First-principles data

Within optB88-vdW, NiSc3 (#71) is found to have an atomic volume of 19.3 A^3/atom.

PdPt3 (#139) was studied in HSE06, where its atomic volume equals 15.0 A^3/atom.

CaSe2Sn (#123) was studied in PBEsol, where its atomic volume equals 26.0 A^3/atom.

Within GFN1-xTB (tight binding), C4Ge3Si (#6) (remark: doubtful: it relaxed to a cell whose proportions differ from the given one's by over 8%) is found to have an atomic volume of 12.7 A^3/atom.

Within WC, Cl2Cs2F4Pt (#139) ([001] axis strained uniaxially by +1%) is found to have an atomic volume of 21.2 A^3/atom.

Within r²SCAN, B2Ba4BrClO6 (#156) is found to have an atomic volume of 20.5 A^3/atom.

Co2NiRu5 (#139) was studied in PET-OMat-S (machine-learned potential), where its atomic volume equals 12.7 A^3/atom.

When Li2O (Fm-3m) is measured, the volume is 8.26 Å³/atom (diffraction). Within WC, Li2O (Fm-3m) is found to have an atomic volume of 8.2 A^3/atom.

Within r²SCAN, MgGeN2 (P63/mmc) is found to have an atomic volume of 13.9 A^3/atom.

Within PBEsol, As5In6N (#157) (-0.5% equibiaxial strain in (10-10)) is found to have an atomic volume of 25.4 A^3/atom.

Within PBEsol, Ba2NF (R-3m) is found to have an atomic volume of 22.3 A^3/atom.

Within LDA, HfRuSn (#216) is found to have an atomic volume of 20.2 A^3/atom.